{"formula": "CrTi2F9", "sg": "C2, no. 5", "xc": "r²SCAN+U", "maximum atomic magnetic moment μ_max [Bohr magnetons]": 2.38, "magnetization [T]": 0.07, "min(E_non-FM) − EFM [meV per magnetic atom]": -18}
{"formula": "YAlTe3", "sg": "Ama2, no. 40", "xc": "r²SCAN+rVV10", "calculated energy band gap [eV]": 1.30}
{"formula": "Ta4NiGa", "sg": "P4/mcc, no. 124", "xc": "DFT-r2SCAN", "ρ_calc [g/cm³]": 14.60, "formation energy ΔEcp relative to the most competing phases [meV atom⁻¹]": -6, "cohesive energy per atom [eV/atom]": 6.84, "DOS at EF [per eV per atom]": 0.50}
{"formula": "AgVP2S6", "sg": "P1, no. 1", "xc": "spin-polarised G0W0 from HSE06 (with r²SCAN+U's spin-orbit coupling added)", "splitting between majority- and minority-spin CBMs (HSE06-based G0W0, SOC included) [eV]": 0.96, "SOC-corrected G₀W₀ bandgap (HSE06 starting point) [eV]": 2.05, "onset of unoccupied d states measured from EC (G0W0+SOC, HSE06 starting point) [eV]": 0.00}
{"formula": "Sr5Ga6O14", "sg": "P21/c, no. 14", "xc": "DFT-r2SCAN", "calculated energy band gap [eV]": 3.70}
{"formula": "YTiSbO6", "sg": "P312, no. 149", "xc": "DFT-HSE06", "calculated smallest valence-to-conduction band separation at the same k-point [eV]": 4.79}
{"formula": "PbMgO3", "sg": "R3c, no. 161", "case": "(10-10)-oriented surface", "xc": "DFT-r2SCAN", "surface energy γ [J m-2]": 1.40}
{"formula": "orthorhombic antiperovskite Sr3SiO", "xc": "DFT-r2SCAN", "bulk modulus [GPa]": 50}
{"formula": "AgAlGeTe4", "sg": "I-4", "xc": "DFT-r2SCAN", "E_f [eV/atom]": -0.28}
{"formula": "chalcopyrite zinc silicon diarsenide", "xc": "the relaxation of a second structure type (r²SCAN)", "DFT bandgap difference (α-NaFeO2 type minus original structure) [eV]": -1.43, "volumetric change ΔV/V on adopting the α-NaFeO2 structure type [%]": -17.4}
{"formula": "KGe3As3", "sg": "Pnma, no. 62", "xc": "r²SCAN+rVV10", "average volume per atom [Å^3/atom]": 25.3}
{"formula": "AgZn3GaS5", "sg": "P1, no. 1", "xc": "r²SCAN+rVV10", "shear modulus of elasticity [GPa]": 29, "modulus of elasticity [GPa]": 77}
{"formula": "HfPd7As2", "sg": "I4/mmm", "xc": "r²SCAN+rVV10", "bulk modulus [GPa]": 170}
{"formula": "Rb2SiAs2", "sg": "Ibam, no. 72", "xc": "DFT-r2SCAN", "ρ_calc [g/cm³]": 3.57, "formation energy ΔEcp relative to the most competing phases [meV atom⁻¹]": -96, "cohesive energy per atom [eV/atom]": 2.96}
{"formula": "Ca3Ni7B2", "sg": "R-3m, no. 166", "xc": "isotropic Eliashberg theory in r²SCAN", "r2SCAN-based critical temperature within the isotropic Migdal–Eliashberg formalism [K]": 0.0}
{"formula": "ZrTaC2", "sg": "R-3m", "xc": "DFT-r2SCAN", "E_f [eV/atom]": -0.89}
{"formula": "Mn2FeSn3", "sg": "Cmmm", "xc": "r²SCAN+DMFT at 600 K with a fixed double counting, paramagnetic", "DMFT-calculated electronic gap of the paramagnet [eV]": 0.0, "largest DMFT instantaneous local moment m_inst along the spin quantisation axis [Bohr magnetons]": 3.12, "largest screened local moment along one axis from paramagnetic DMFT [Bohr magnetons]": 2.77}
{"formula": "SrIn2I8", "sg": "C2/m, no. 12", "case": "(010)-oriented surface", "xc": "r²SCAN+rVV10", "surface energy γ [J m-2]": 0.09}
{"formula": "Mn3(P2O7)2", "sg": "P21/c, no. 14", "xc": "r²SCAN+U", "E_f [eV/atom]": -2.35}
{"formula": "FeCoGe2", "sg": "P21, no. 4", "xc": "DFT-r2SCAN", "E_f [eV/atom]": 0.04}
{"formula": "Cu2As2O7 (copper diarsenate)", "sg": "C2/c, no. 15", "xc": "DFT-r2SCAN", "bulk modulus [GPa]": 77}
{"formula": "orthorhombic GeS", "sg": "Pnma", "xc": "a photovoltaic cell's simulation (drift-diffusion, with HSE06's gap and AMSET on r²SCAN's bands)", "photovoltaic efficiency η in sunlight [%]": 10.0, "J–V curve fill factor under solar irradiation [%]": 71, "Isc per watt of incident sunlight [mA/W]": 159, "open-circuit voltage (VOC) in sunlight [V]": 0.89}
{"formula": "CaAl2O4 (calcium monoaluminate)", "sg": "P21/m, no. 11", "xc": "derived from diffusion Monte Carlo on cohesion (with LDA's fixed nodes) and from the RPA on formation and cohesion (on r²SCAN's orbitals)", "RPA underestimate of E_coh [eV/atom]": 0.27}
{"formula": "NaBiO2", "sg": "C2/c", "xc": "DFT-r2SCAN", "E_f [eV/atom]": -1.49}
{"formula": "Y3Ru", "sg": "Pnma, no. 62", "xc": "DFT-r2SCAN", "average volume per atom [Å^3/atom]": 26.9}
{"formula": "AlB2-type CrB2", "sg": "P6/mmm", "xc": "DFT-r2SCAN", "maximum atomic magnetic moment μ_max [Bohr magnetons]": 1.91, "magnetization [T]": 0.00, "abs(P(EF)) [%]": 0.00, "min(E_non-FM) − EFM [meV per magnetic atom]": -28, "expt.": "ordered moment = 0.5 μB (hexagonal C32 (AlB2-type), single crystal, for Cr, neutron scattering)"}
{"formula": "Ge(TeO3)2", "sg": "P21/c", "xc": "DFT-r2SCAN", "total magnetic moment per atom [μ_B/atom]": 0.00}
{"formula": "Ca2SCl2", "sg": "P-3m1, no. 164", "case": "(0001)-oriented surface", "xc": "DFT-r2SCAN", "surface energy γ [J m-2]": 0.02}
{"formula": "dolomite-type barium titanium borate", "sg": "R-3, no. 148", "xc": "derived from r²SCAN and from AFQMC on cohesion (with the RPA's size correction)", "volume-normalised AFQMC cohesive energy [eV/Å³]": 0.5436}
{"formula": "TiMn3", "sg": "Cm, no. 8", "xc": "DFT-r2SCAN", "average volume per atom [Å^3/atom]": 14.1}
{"formula": "Mn2CoGa", "sg": "Fm-3m, no. 225", "xc": "DFT-r2SCAN", "E_f [eV/atom]": -0.27}
{"formula": "Ag2GaBS4", "sg": "I-4", "xc": "DFT-r2SCAN", "shear modulus of elasticity [GPa]": 21, "modulus of elasticity [GPa]": 58}